Computed values

| Formula | Symmetry | Functional | Mean atomic volume [Å^3/atom] | experiment |
|---|---|---|---|---|
| Ag2Ni3Mn3FePtAs2O24P4 | #1 | r2SCAN+U | 11.6 | - |
| GeS | #36 | r2SCAN+D4 | 26.4 | GeS (Pnma): volume = 20.54 Å³/atom (diffraction) |
| Sn2CdSrO6 | #2 | DFT-HSE06 | 13.8 | - |
| V2ThMgO8 | #4 | r2SCAN+U | 12.7 | - |
| AgSi2As3 | Cmc21 | HSEsol | 21.7 | - |
| Ti2Zr | #191 | DFT-r2SCAN | 19.6 | - |
| BiScO3 | R-3 | vdW-DF-cx | 13.7 | BiScO3 (C2): volume = 13.73 Å³/atom (diffraction) |
| Mg3B4O | #166 | DFT-r2SCAN | 9.5 | - |
| BeAg2SiTe4 | #121 | HSE06+D3 | 26.7 | - |
| Al3ZnAs3S | #31 | HSEsol | 21.7 | - |
| Sc3Hf2TaB12 | P6/mmm | DFT-r2SCAN | 9.8 | - |
| Cr3KS3 | #176 | DFT-r2SCAN | 20.8 | - |